Computed values

Sr2ZrSnO6 (strontium zirconium tin oxide) in No. 87 by r2SCAN -> conduction-band effective mass 0.50 mₑ
ordered Zr0.5Ti0.5O2 in No. 119, uniaxial strain ε = +3% along [001] by CHGNet 0.3.0 (machine-learned potential) -> volume 13.4 Å³ per atom
YFe3 in R-3m, -1.6% biaxial strain in the (0001) plane by PBE -> total magnetic moment per atom 1.33 μ_B/atom [observed: unstrained YFe3 (R-3m): net moment = 1.22 μB/atom (at a low temperature)]
ordered GaP0.75As0.25 in No. 38 by LDA -> calculated E_gap 1.20 eV [observed: GaP0.75As0.25 (alloy, F-43m): band gap = 2.12 eV (300 K, indirect, single-crystal epitaxial film, optical measurement)]
Cr4ZnSnC2 (chromium zinc tin carbide) in No. 187 by PBEsol -> enthalpy of formation -0.01 eV atom⁻¹
HfZrTiN3 in C2/c by MACE-MPA-0 (machine-learned potential) -> G_VRH 129.9 GPa, Young's modulus (Voigt–Reuss–Hill average) 334.1 GPa, ω_max(Γ) of the simulation cell 548.9 cm⁻¹, total energy with respect to the Imm2-ordered phase -3.050 meV atom⁻¹, Poisson's ratio νH in the Hill approximation 0.286, isotropic aggregate VP 7.003 km s⁻¹
ordered NiGe0.25Si0.75 in No. 6, uniaxial [100] strain of +1.5%, laterally clamped by LDA -> N(E) within ~0.2 eV of EF 0.266 states/eV per atom, total energy per atom referenced to zero strain 2.466 meV atom⁻¹, uniaxial stress σ (positive in tension) 4.537 GPa
Au2ZnSnO4 (gold zinc tin oxide) in No. 164 by WC -> enthalpy of formation -0.72 eV atom⁻¹
GaAlNSb in No. 6 by PET-OMat-S (machine-learned potential) (remark: without LO-TO splitting) -> highest phonon wavenumber at q = 0 (without LO–TO splitting) 613 cm⁻¹
AgScPt3O8 (silver scandium platinum oxide) in No. 160 by MACE-MPA-0+D3(BJ) (machine-learned potential) -> G_VRH 30.37 GPa, Young's modulus (Voigt–Reuss–Hill average) 85.18 GPa, c11 237.6 GPa, c12 143.5 GPa, c13 101.3 GPa, c33 173.1 GPa
Sb4Se3SI4 in No. 6, uniaxial strain ε = -2% along [100] by LDA (remark: doubtful: it includes the strain energy of another functional's geometry) -> total energy per atom referenced to zero strain -0.098 meV atom⁻¹
CaCu5-type SrCu5 by PBE -> volume 16.4 Å³ per atom [observed: volume = 16.21 Å³/atom (diffraction)]
CaRh2O4 (calcium rhodium oxide) in No. 227, uniaxial strain ε = +3% along [111] by HSE06@PBE -> calculated smallest direct gap 2.932 eV
Sn2SSe3 in P-3m1 by PBE+D3(BJ) -> enthalpy of formation -0.20 eV atom⁻¹
MnPS3 in C2/m, +5.4% shear strain between [010] and [100] by rev-vdW-DF2 -> mean nearest-neighbor separation 2.141 Å, minimum distance from Mn to its nearest neighbors 2.539 Å, maximum first-shell Mn–neighbour separation r_max 2.608 Å
copper indium diselenide (CuInSe2) in No. 194 by r²SCAN+D4 -> enthalpy of formation -0.37 eV atom⁻¹ [observed: CuInSe2 (I-42d): formation enthalpy = -200 kJ/mol]